Computed values

Compound  Space group  Functional  Remark  Formation enthalpy [eV per atom]  measured
NiHfF6  #225  DFT-PBE  -  -3.01  -
Ba2ZrTiO6  #25  DFT-PBE  -  -3.18  -
NbMoAl10  #149  PET-OMat-S (machine-learned potential)  -  -0.23  -
MgYGa  #189  SevenNet-0 (machine-learned potential)  -  -0.51  -
ZrSiC2  P3m1  DFT-PBE  -  -0.01  -
Sc2CoSiN4  P-6m2  DFT-PBEsol  -  -0.84  -
In4TeSe2S  #156  PBE+D3  -  -0.51  -
SrAl2TiO6  #123  DFT-PBE  -  -2.62  -
Mg2SSe  #156  revPBE+D3(BJ)  -  -1.37  -
CsCl-type TiCu  -  SevenNet-0 (machine-learned potential)  -  -0.09  TiCu (P4/nmm): formation enthalpy = -22.25 kJ/mol, or -0.1153 eV/atom (calorimetry)
Zr2HgN2  #99  DFT-PBEsol  -  -1.13  -
Ba2Ta2O7  Fd-3m  DFT-PBE  -  -2.92  -
WSeTe  #164  DFT-PBE  doubtful: it includes the strain energy of another functional's geometry  -0.27  -
CuHgO2  #156  RPBE  -  -0.24  -
Al3As2P  #156  PET-MAD-S 1.6+D3(BJ) (machine-learned potential)  -  -0.63  -
TiV2NbS8  Cmm2  DFT (LDA)  doubtful: it includes the strain energy of another functional's geometry  -1.07  -